First-principles data

[HSE06 hybrid DFT] potassium sodium indium phosphide (K2NaInP2) in Ibam: computed least direct gap = 1.90 eV
[HSE06 hybrid DFT] digallium pentatelluride (Ga2Te5) in I4/m: computed least direct gap = 1.55 eV; vs measured: Ga2Te5 (I4/m): smallest direct gap 1.36 eV (film, optical absorption corrected for scattering)
[HSE06 hybrid DFT] shandite-type Co3InSnS2: computed least direct gap = 0.83 eV
[HSE06 hybrid DFT] magnesium aluminum carbide (MgAl2C2) in P6_3/mmc: computed least direct gap = 1.79 eV
[r2SCAN meta-GGA] NaUTeO6 in C2/m: computed least direct gap = 0.91 eV
[HSE06 hybrid DFT] NaSi2N3 in Imm2: computed least direct gap = 4.47 eV, density = 3.16 g/cm³, energy above competing phases = 97 meV/atom
[HSE06+D3] mercury cadmium chloride (Hg2CdCl4) in C2/m: computed least direct gap = 4.20 eV, density = 6.03 g/cm³
[HSE06 hybrid DFT] cesium lead chloride (CsPbCl3) in R-3c: computed least direct gap = 2.92 eV
[HSE06 hybrid DFT] anglesite (lead sulfate) in Pnma: computed least direct gap = 5.86 eV, computed band gap with spin-orbit coupling = 5.08 eV, density = 6.06 g/cm³, energy above competing phases = 7 meV/atom; vs measured: density 6.324 g/cm³ (anglesite, 298 K, X-ray cell volume)
[HSE06 hybrid DFT] BiBr2F in Immm: computed least direct gap = 3.59 eV
[HSE06 hybrid DFT] bismuth gallium chloride (BiGaCl4) in Cm: computed least direct gap = 2.69 eV
[HSE06 hybrid DFT] sodium copper sulfide (NaCuS) in P-6m2: computed least direct gap = 1.51 eV